DFT results

At the PET-OMat-S (machine-learned potential) level, CoPtFe6 (space group P-6m2) (remark: not the ground state) shows a V/N of 11.8 Å^3/atom.
At the r2SCAN+D3(BJ) level, anti-CdCl2-type cesium oxide (space group R-3m) shows a V/N of 32.9 Å^3/atom. In experiments on Cs2O (R-3m), the volume is 33.10 Å³/atom (diffraction).
According to PET-OMat-S (machine-learned potential), Au6In (space group R-3) has a V/N of 18.7 Å^3/atom.
At the r2SCAN level, Ga5N4As (space group R3m) shows a V/N of 13.3 Å^3/atom.
At the HSE06 level, orthorhombic Al2CuIr (space group Cmme) (-0.8% uniaxial strain along [010]) shows a V/N of 13.2 Å^3/atom.
According to PET-MAD-S 1.6+D3(BJ) (machine-learned potential), trigonal ZnScCsF6 (space group P312) has a V/N of 18.3 Å^3/atom.
At the optPBE-vdW level, rhombohedral AgBiTe2 (silver bismuth telluride) (space group R3m) shows a V/N of 39.1 Å^3/atom. In experiments on AgBiTe2 (P-3m1), the volume is 29.89 Å³/atom (diffraction).
At the rVV10 level, hexagonal Co3Mn (space group P-6m2) (remark: doubtful) shows a V/N of 10.8 Å^3/atom.
According to PBEsol, orthorhombic SnAlPd6 (space group Amm2) has a V/N of 15.0 Å^3/atom.
According to rVV10, tetragonal CClN (space group I4mm) (at 3 GPa) has a V/N of 18.3 Å^3/atom. Measurements on CClN (Pmmn) at ambient pressure find a volume of 21.63 Å³/atom (diffraction).
At the MACE-MPA-0 (machine-learned potential) level, orthorhombic MnPtRu2 (space group Pmmm) shows a V/N of 14.0 Å^3/atom.
According to MACE-MPA-0+D3(BJ) (machine-learned potential), YBO2Se (space group Cmc21) (+2.4% uniaxial strain along [010]) has a V/N of 19.4 Å^3/atom.
At the r2SCAN level, MAX-phase InZr2N (-0.5% uniaxial strain along [0001]) shows a V/N of 17.5 Å^3/atom.
According to r2SCAN, hexagonal ZnLaSb (space group P63/mmc) has a V/N of 26.0 Å^3/atom.
At the PET-OMat-S (machine-learned potential) level, HfW3N2 (space group P4mm) shows a V/N of 12.8 Å^3/atom.
At the PBEsol level, tetragonal CdBaNaSb (space group P4/nmm) shows a V/N of 31.3 Å^3/atom.